Crystal & Space group & System & Functional & Remark & Result & experiment \\
\hline
D022 Pt$_{3}$V & I4/mmm, no. 139 & - & r2SCAN & - & formation energy -0.52 eV per atom & formation enthalpy -110 kJ/mol (direct synthesis calorimetry at 1473 K) \\
orthorhombic H$_{3}$KO$_{6}$Se$_{2}$ & Pbcn, no. 60 & - & r2SCANh & - & calculated least direct gap 6.09 eV & optical gap 4.88 eV (single crystal, 293 K, optical absorption edge) \\
tetragonal PbTe$_{3}$Tl$_{4}$ & I4/mcm, no. 140 & - & RPBE & - & volume 36.5 Å³ per atom & volume 31.96 Å³/atom (diffraction) \\
CdCl2-type Cl$_{2}$Ni & - & structure optimized with r2SCAN+rVV10+U & RPA & from ferromagnetic fcc Ni and Cl₂ molecules & formation energy -0.97 eV per atom & formation enthalpy -305.33 kJ/mol (298.15 K) \\
triclinic P$_{4}$Ru & - & geometry: r2SCAN & HSE06 & - & calculated least direct gap 2.13 eV & band gap 0.64 eV (h, triclinic, powder, 400 to 550 K, thermal gap, twice the resistivity activation energy, resistivity vs temperature) \\
cubic B$_{6}$K & Pm$\bar{3}$m, no. 221 & geometry: r2SCAN & HISS & - & calculated band gap 0.00 eV & - \\
AlGdO$_{3}$ perovskite & Pnma, no. 62 & - & RPBE & - & volume 10.9 Å³ per atom & volume 10.38 Å³/atom (295 K, diffraction) \\
witherite (BaCO3) & Pnma & - & PBEsol & - & volume 14.9 Å³ per atom & volume 15.23 Å³/atom (298 K, diffraction) \\